Computed values

As measured, undoped AgAlO2 (3-layer polytype, R-3m) has a band gap of 3.2 eV (powder, diffuse reflectance). Calculations on Ga substituting for Ag in delafossite AgAlO2 (space group R-3m) (1 in 7) with DFT-HSE06 yield a calculated maximum bandgap in the neighbourhood of the Fermi energy of 1.859 eV and a calculated energy gap between occupied and unoccupied states of 1.859 eV.
Calculations on Ta substituting for Ga in hexagonal YGaO3 (space group P63cm) (1 in 6) with DFT-r2SCAN yield a calculated maximum bandgap in the neighbourhood of the Fermi energy of 1.892 eV and a calculated energy gap between occupied and unoccupied states of 1.418 eV.
With BEEF-vdW, we obtain for Sr substituting for Y (site 1 of 3) in Y3Sc2InN6 (space group C2) (1 in 9) a calculated maximum bandgap in the neighbourhood of the Fermi energy of 0.956 eV and a calculated energy gap between occupied and unoccupied states of 0.000 eV.
With DFT-PBEsol, we obtain for a Ge atom occupying a Nb lattice site in KNaLaNbO₅ (space group P4/nmm) (1 in 4) a calculated maximum bandgap in the neighbourhood of the Fermi energy of 3.328 eV and a calculated energy gap between occupied and unoccupied states of 0.205 eV.
With DFT-HSE06, we obtain for CuAsO₄ (space group I4̄) a calculated maximum bandgap in the neighbourhood of the Fermi energy of 2.973 eV and a calculated energy gap between occupied and unoccupied states of 2.348 eV.
Measurements on GaN (P63mc) find a band gap of 3.36 eV (hexagonal, 300 K). With DFT-HSE06, we obtain for wurtzite gallium mononitride a calculated maximum bandgap in the neighbourhood of the Fermi energy of 3.201 eV and a calculated energy gap between occupied and unoccupied states of 3.201 eV.
With DFT-HSE06, we obtain for ScIn₄Ga₃N₈ (space group Cm) a calculated maximum bandgap in the neighbourhood of the Fermi energy of 1.744 eV and a calculated energy gap between occupied and unoccupied states of 1.744 eV.
With DFT-HSE06, we obtain for a Hg atom occupying a Zn lattice site in MgCd₂Zn₂O₅ (space group I4̄m2) (1 in 10) a calculated maximum bandgap in the neighbourhood of the Fermi energy of 1.736 eV and a calculated energy gap between occupied and unoccupied states of 1.736 eV.